Computed values

rhombohedral Bi2MgS6Ti in #146; PET-OMat-S (machine-learned potential); G_VRH 22.78 GPa; isotropic Young's modulus in the Voigt–Reuss–Hill (VRH) scheme 59.80 GPa; C11 91.73 GPa; C12 47.59 GPa; C13 34.20 GPa; C33 71.08 GPa
rhombohedral C2SiTi in #160; PET-OMat-S (machine-learned potential); G_VRH 66.56 GPa; isotropic Young's modulus in the Voigt–Reuss–Hill (VRH) scheme 176.9 GPa; C11 315.5 GPa; C12 99.16 GPa; C13 92.91 GPa; C33 347.7 GPa
GeSi9C4 in Cm; PET-MAD-S 1.6 (machine-learned potential); G_VRH 90.92 GPa; isotropic Young's modulus in the Voigt–Reuss–Hill (VRH) scheme 222.1 GPa; Poisson's ratio νH in the Hill approximation 0.222; calculated Vickers hardness (empirical relation) 13.73 GPa; aggregate compressional wave velocity VP 8.957 km/s; aggregate shear-wave velocity VS 5.357 km/s
rhombohedral ordered Sc0.5Ga0.5N in #166; PBE; G_VRH 118.5 GPa; isotropic Young's modulus in the Voigt–Reuss–Hill (VRH) scheme 296.9 GPa; C11 399.6 GPa; C12 118.2 GPa; C13 84.31 GPa
tetragonal GaN2Y in #115; MACE-MPA-0+D3(BJ) (machine-learned potential); G_VRH 26.23 GPa; isotropic Young's modulus in the Voigt–Reuss–Hill (VRH) scheme 73.19 GPa; C11 193.9 GPa; C12 85.27 GPa; C13 109.0 GPa; C33 110.8 GPa
Pb2AlSbO6 in P4/mmm; MACE-MPA-0 (machine-learned potential); G_VRH 88.02 GPa; isotropic Young's modulus in the Voigt–Reuss–Hill (VRH) scheme 219.7 GPa; C11 263.2 GPa; C12 93.69 GPa; C13 97.92 GPa; C33 210.1 GPa
Mg3ZnO4 in Pm-3m; RPBE; G_VRH 105.4 GPa; isotropic Young's modulus in the Voigt–Reuss–Hill (VRH) scheme 254.2 GPa; relative energy E_rel (reference: Cmmm structure) -0.95 meV/atom
tetragonal HfNbO8Si2 in #82; SevenNet-0 (machine-learned potential); G_VRH 86.78 GPa; isotropic Young's modulus in the Voigt–Reuss–Hill (VRH) scheme 230.5 GPa; C11 386.8 GPa; C12 183.2 GPa; C13 149.1 GPa; C33 301.7 GPa
wurtzite Si0.5Ge0.5 in #186; SevenNet-l3i5 (machine-learned potential); G_VRH 38.52 GPa; isotropic Young's modulus in the Voigt–Reuss–Hill (VRH) scheme 98.08 GPa; relative energy E_rel (reference: P3m1 structure) 26.00 meV/atom
TaAs in I41md; PET-OMat-S (machine-learned potential); G_VRH 94.70 GPa; isotropic Young's modulus in the Voigt–Reuss–Hill (VRH) scheme 240.7 GPa; C11 278.7 GPa; C12 155.9 GPa; C13 118.6 GPa; C33 242.3 GPa
face-centered cubic Co; SevenNet-0 (machine-learned potential); G_VRH 56.41 GPa; isotropic Young's modulus in the Voigt–Reuss–Hill (VRH) scheme 146.7 GPa; C11 168.6 GPa; C12 99.56 GPa; C44 78.39 GPa; Poisson's ratio νH in the Hill approximation 0.300 [experiment: Young's modulus 199.7 GPa (β (fcc), 298 K), C11 225 GPa (298 K), C12 160 GPa (298 K), C44 92 GPa (298 K), Poisson's ratio 0.337 (β (fcc), 298 K); Co (ε, hcp, P63/mmc): shear modulus 77.3 GPa]
rock-salt ClK; PBE+D3(BJ); G_VRH 11.06 GPa; isotropic Young's modulus in the Voigt–Reuss–Hill (VRH) scheme 28.33 GPa; C11 52.39 GPa; C12 6.13 GPa; C44 6.41 GPa [experiment: shear modulus 9.4 GPa (sylvite, single crystal, 298 K), Young's modulus 24.25 GPa (NaCl structure, polycrystal, 298 K, Voigt-Reuss-Hill average of single-crystal constants, from single-crystal elastic constants), C11 40.78 GPa, C12 7.11 GPa (cubic, single crystal, 298 K), C44 6.3 GPa (NaCl type, single crystal, 298 K)]
L12 GaPt3 in #221; PET-MAD-S 1.6 (machine-learned potential); G_VRH 67.96 GPa; isotropic Young's modulus in the Voigt–Reuss–Hill (VRH) scheme 184.4 GPa; C11 278.2 GPa; C12 181.9 GPa; C44 85.61 GPa; Poisson's ratio νH in the Hill approximation 0.356
LaPdAl3 in I4mm; PET-MAD-S 1.6 (machine-learned potential); G_VRH 36.50 GPa; isotropic Young's modulus in the Voigt–Reuss–Hill (VRH) scheme 94.50 GPa; C11 125.5 GPa; C12 34.40 GPa; C13 64.20 GPa; C33 117.1 GPa
cubic perovskite AlO3Y; r2SCAN; G_VRH 154.4 GPa; isotropic Young's modulus in the Voigt–Reuss–Hill (VRH) scheme 376.9 GPa; C11 411.1 GPa; C12 131.8 GPa; C44 165.1 GPa
CoVO4 in Cmmm; CHGNet 0.3.0 (machine-learned potential); G_VRH 31.38 GPa; isotropic Young's modulus in the Voigt–Reuss–Hill (VRH) scheme 80.73 GPa; maximum phonon frequency at Γ (simulation cell) 562.8 cm^-1; Poisson's ratio νH in the Hill approximation 0.286; aggregate compressional wave velocity VP 4.602 km/s; aggregate shear-wave velocity VS 2.517 km/s
Al6C3As2 in R-3m; MACE-MPA-0 (machine-learned potential); G_VRH 33.19 GPa; isotropic Young's modulus in the Voigt–Reuss–Hill (VRH) scheme 90.37 GPa; C11 149.2 GPa; C12 95.19 GPa; C13 70.06 GPa; C33 211.4 GPa
ilmenite-type NaNbO3 in #148; PBE; G_VRH 38.28 GPa; isotropic Young's modulus in the Voigt–Reuss–Hill (VRH) scheme 98.61 GPa; C11 192.3 GPa; C12 91.62 GPa; C13 27.25 GPa
tetragonal ordered Mg0.5Zn0.5Te in #115; PBEsol; G_VRH 16.13 GPa; isotropic Young's modulus in the Voigt–Reuss–Hill (VRH) scheme 43.01 GPa; C11 69.77 GPa; C12 21.75 GPa; C13 35.74 GPa
Hg3S2Se in P3m1; LDA; G_VRH 10.85 GPa; isotropic Young's modulus in the Voigt–Reuss–Hill (VRH) scheme 30.89 GPa; C11 85.47 GPa; C33 93.55 GPa; C44 9.47 GPa; Poisson's ratio νH in the Hill approximation 0.423
tetragonal ordered Cd0.5Hg0.5S in #115; PET-OMat-S (machine-learned potential); G_VRH 17.11 GPa; isotropic Young's modulus in the Voigt–Reuss–Hill (VRH) scheme 46.16 GPa; C11 79.95 GPa; C12 28.44 GPa; C13 44.59 GPa; C33 63.35 GPa
hexagonal Ag2GaInO4 in #187; PBE; G_VRH 34.35 GPa; isotropic Young's modulus in the Voigt–Reuss–Hill (VRH) scheme 93.99 GPa; C11 167.1 GPa; C12 76.92 GPa; C13 72.90 GPa
In4PAsSb2 in Ama2; SevenNet-0 (machine-learned potential); G_VRH 12.58 GPa; isotropic Young's modulus in the Voigt–Reuss–Hill (VRH) scheme 34.15 GPa; maximum phonon frequency at Γ (simulation cell) 280.4 cm^-1; ΔE relative to the I-4 configuration 3.990 meV/atom
tetragonal As2GaIn3Sb2 in #115; MACE-MPA-0+D3(BJ) (machine-learned potential); G_VRH 20.40 GPa; isotropic Young's modulus in the Voigt–Reuss–Hill (VRH) scheme 54.18 GPa; C11 86.24 GPa; C12 24.95 GPa; C13 45.29 GPa; C33 68.39 GPa
orthorhombic ordered AlP0.25As0.75 in #38; GFN1-xTB (tight binding); G_VRH 30.46 GPa; isotropic Young's modulus in the Voigt–Reuss–Hill (VRH) scheme 79.51 GPa
tetragonal Fe6NiPd in #123; EAM (force field) (remark: doubtful: it relaxed to a cell whose proportions differ from the given one's by over 8%); G_VRH 67.91 GPa; isotropic Young's modulus in the Voigt–Reuss–Hill (VRH) scheme 179.9 GPa; C11 293.2 GPa; C12 75.26 GPa; C13 148.4 GPa; C33 210.1 GPa
monoclinic C4HfTi2W in #12; SevenNet-0 (machine-learned potential); G_VRH 108.3 GPa; isotropic Young's modulus in the Voigt–Reuss–Hill (VRH) scheme 286.1 GPa; Poisson's ratio νH in the Hill approximation 0.321; aggregate compressional wave velocity VP 6.510 km/s; aggregate shear-wave velocity VS 3.341 km/s; Debye temperature from elastic wave velocities 503.5 K
L12 Pt3Ag in Pm-3m; EAM (force field); G_VRH 64.88 GPa; isotropic Young's modulus in the Voigt–Reuss–Hill (VRH) scheme 179.6 GPa; C11 316.7 GPa; C12 228.3 GPa; C44 83.92 GPa; Poisson's ratio νH in the Hill approximation 0.384
In8Te2Se5S in P3m1; PET-MAD-S 1.6+D3(BJ) (machine-learned potential); G_VRH 14.61 GPa; isotropic Young's modulus in the Voigt–Reuss–Hill (VRH) scheme 37.29 GPa; C11 64.57 GPa; C12 21.65 GPa; C13 12.37 GPa; C33 38.67 GPa
orthorhombic O6SnTi2 in #21; rigid-ion Morse (force field); G_VRH 12.91 GPa; isotropic Young's modulus in the Voigt–Reuss–Hill (VRH) scheme 36.82 GPa
monoclinic N4PbSi2 in #9; PET-OMAD-S (machine-learned potential); G_VRH 83.05 GPa; isotropic Young's modulus in the Voigt–Reuss–Hill (VRH) scheme 217.4 GPa
fcc Ni, initially FCC; ADP (force field); G_VRH 85.37 GPa; isotropic Young's modulus in the Voigt–Reuss–Hill (VRH) scheme 221.3 GPa; C11 242.1 GPa; C12 150.7 GPa; C44 129.5 GPa; Poisson's ratio νH in the Hill approximation 0.296 [experiment: shear modulus 78 GPa (approximate), Young's modulus 210 GPa (fcc), C11 245 GPa (fcc), C12 153 GPa (fcc, 300 K), C44 124.7 GPa (fcc), Poisson's ratio 0.31 (fcc)]